DFT results

Formula, Symmetry, Functional, Remark, Result, experiment
orthorhombic FeDyO3, -, r2SCAN, 4f levels left out, calculated least direct gap 1.64 eV, FeDyO3 (Pnma): band gap 2.1 eV (nanostructure)
orthorhombic Ba3P3O10Cl, "Pca2_1, No. 29", PBE0, -, energy of formation -2.85 eV per atom, -